First-principles data

* monoclinic SnGe2Si3N8 (Pm), -1% uniaxial strain along [001]: PBE+D3(BJ) volume per atom 12.0 Å³ per atom
* Y2Sc3Ga2N7 (Imm2): PET-MAD-S 1.6+D3(BJ) (machine-learned potential) volume per atom 11.7 Å³ per atom
* monoclinic GeSi3O8 (P2/m): optB88-vdW volume per atom 8.4 Å³ per atom
* antiferrodistortive TiSrO3: PET-OMat-S (machine-learned potential) volume per atom 12.2 Å³ per atom [observed: volume = 11.84 Å³/atom (diffraction)]
* NaAg2 (Fd-3m): SevenNet-l3i5 (machine-learned potential) volume per atom 21.8 Å³ per atom [observed: volume = 20.72 Å³/atom (diffraction)]
* face-centered cubic Au, +0.8% uniaxial strain along [001]: r2SCAN+D3(BJ) volume per atom 17.5 Å³ per atom [observed: unstrained Au (Fm-3m): volume = 16.96 Å³/atom (diffraction)]
* rhombohedral AlInO3 (R3c): SevenNet-0 (machine-learned potential) volume per atom 10.6 Å³ per atom
* tetragonal BaHCl (P4/nmm): RPBE volume per atom 25.0 Å³ per atom [observed: volume = 23.32 Å³/atom (diffraction)]